HfFeGe (P-62m): calculated and measured properties

Lattice constant c. Experiment gives 3.721 Å (ZrNiAl type, X-ray diffraction), 3.733 Å (Guinier powder X-ray diffraction) and 3.725 Å (single crystal, single-crystal X-ray diffraction). Calculations give 3.676 Å with GGA-PBEsol and 3.576 Å with GGA-PBE.

Lattice constant a. Measurements give 6.56 Å (single crystal, single-crystal X-ray diffraction) and 6.57 Å (Guinier powder X-ray diffraction). Calculations give 6.438 Å with GGA-PBEsol and 6.682 Å with GGA-PBE.